Bi2CaZr in R-3m, uniaxial strain ε = +1.2% along [1-100] by DFT (r2SCAN) -> lowest optical-branch frequency at the BZ center (negative for an imaginary mode) 86.28 1/cm
cooperite (PtS) by DFT (r2SCAN) -> average volume per atom 19 Å^3/atom; vs experimental value: volume 18.36 Å³/atom (diffraction)